First-principles data

Calculations on monoclinic TiPt2Se5Te in Cm with rVV10 (remark: without LO-TO splitting) yield a highest phonon wavenumber at q = 0 (without LO–TO splitting) of 285 cm⁻¹. With SevenNet-0+D3(BJ) (machine-learned potential), we obtain for ZnBi2Te in R3m (remark: without LO-TO splitting) a highest phonon wavenumber at q = 0 (without LO–TO splitting) of 191 cm⁻¹. Calculations on rhombohedral MgHg3ZnTe5 in R3m (pressure: 3 GPa) with DFT (r2SCAN) (remark: without LO-TO splitting) yield a highest phonon wavenumber at q = 0 (without LO–TO splitting) of 290 cm⁻¹. With MACE-MPA-0 (machine-learned potential), we obtain for Ti2V2Ir in I4/mmm (remark: without LO-TO splitting) a highest phonon wavenumber at q = 0 (without LO–TO splitting) of 304 cm⁻¹. With hybrid DFT (HSE06), we obtain for hexagonal YZnGa in P6_3mc (remark: without LO-TO splitting) a highest phonon wavenumber at q = 0 (without LO–TO splitting) of 213 cm⁻¹. Calculations on FrCs4HBr4 in I4/m (+1.5% uniaxial strain along [100]) with hybrid DFT (HSE06) (remark: without LO-TO splitting) yield a highest phonon wavenumber at q = 0 (without LO–TO splitting) of 375 cm⁻¹. With DFT-PBEsol, we obtain for monoclinic Sn2GeSiO8 in C2/m (remark: without LO-TO splitting) a highest phonon wavenumber at q = 0 (without LO–TO splitting) of 800 cm⁻¹. With rVV10, we obtain for CuBr3 in C2/m (remark: doubtful: the cells may differ in a second way, such as a distortion that only some of them made, so their differences needn't come from the stated change; without LO-TO splitting) a highest phonon wavenumber at q = 0 (without LO–TO splitting) of 218 cm⁻¹. Calculations on YMoN3 in Ama2 (+1.5% biaxial strain in the (010) plane) with DFT-PBEsol (remark: without LO-TO splitting) yield a highest phonon wavenumber at q = 0 (without LO–TO splitting) of 907 cm⁻¹. Calculations on ZnWO4 in P2/c with DFT (r2SCAN) (remark: without LO-TO splitting) yield a highest phonon wavenumber at q = 0 (without LO–TO splitting) of 901 cm⁻¹. Experimentally, ZnWO4 (P2/c) has a highest zone-centre phonon of 906 cm⁻¹ (Raman spectroscopy). Calculations on ZnIn2Se4 in I-4 with DFT-PBEsol (remark: without LO-TO splitting) yield a highest phonon wavenumber at q = 0 (without LO–TO splitting) of 216 cm⁻¹. Calculations on tetragonal MgInBr2Cl in P4/mmm (+3% uniaxial deformation along [110], cell otherwise fixed) with DFT (r2SCAN) (remark: without LO-TO splitting) yield a highest phonon wavenumber at q = 0 (without LO–TO splitting) of 319 cm⁻¹. With DFT-PBEsol, we obtain for Ag2PbS3 in Cmc21 (remark: without LO-TO splitting) a highest phonon wavenumber at q = 0 (without LO–TO splitting) of 294 cm⁻¹. With GAM, we obtain for monoclinic WAlSe4 in C2/m (remark: without LO-TO splitting) a highest phonon wavenumber at q = 0 (without LO–TO splitting) of 301 cm⁻¹. With CHGNet 0.3.0 (machine-learned potential), we obtain for B5PAsSb3 in R3m (-1.5% biaxial strain in the (10-10) plane) (remark: without LO-TO splitting) a highest phonon wavenumber at q = 0 (without LO–TO splitting) of 794 cm⁻¹. Calculations on hexagonal W2Ru3Ir3 in P-6m2 with PET-OMat-S (machine-learned potential) (remark: without LO-TO splitting) yield a highest phonon wavenumber at q = 0 (without LO–TO splitting) of 241 cm⁻¹. Calculations on tetragonal YRu2Ge2 in I4/mmm with hybrid DFT (HSE06) (remark: without LO-TO splitting) yield a highest phonon wavenumber at q = 0 (without LO–TO splitting) of 306 cm⁻¹. Calculations on cubic La2InSi in Fm-3m with DFT-PBEsol (remark: without LO-TO splitting) yield a highest phonon wavenumber at q = 0 (without LO–TO splitting) of 180 cm⁻¹. With DFT (r2SCAN), we obtain for cubic Ta3Ir in Pm-3n (same cell size and shape as Mo3Ir) (remark: without LO-TO splitting) a highest phonon wavenumber at q = 0 (without LO–TO splitting) of 309 cm⁻¹. Calculations on monoclinic PbZnSe2 in Cm with DFT (r2SCAN) (remark: without LO-TO splitting) yield a highest phonon wavenumber at q = 0 (without LO–TO splitting) of 221 cm⁻¹. Calculations on orthorhombic Ba2SnGe in Amm2 (biaxial ε∥ = +1.5%, (001) plane) with MACE-MPA-0 (machine-learned potential) (remark: without LO-TO splitting) yield a highest phonon wavenumber at q = 0 (without LO–TO splitting) of 139 cm⁻¹. With DFT (r2SCAN), we obtain for rhombohedral InGa4P3As2 in R3m (+1% [11-20] uniaxial strain) (remark: without LO-TO splitting) a highest phonon wavenumber at q = 0 (without LO–TO splitting) of 379 cm⁻¹. With DFT (r2SCAN), we obtain for cubic NbPtCu4 in F-43m (remark: without LO-TO splitting) a highest phonon wavenumber at q = 0 (without LO–TO splitting) of 380 cm⁻¹. With DFT-PBEsol, we obtain for Cu2SiS2Te in Imm2 (remark: without LO-TO splitting) a highest phonon wavenumber at q = 0 (without LO–TO splitting) of 509 cm⁻¹.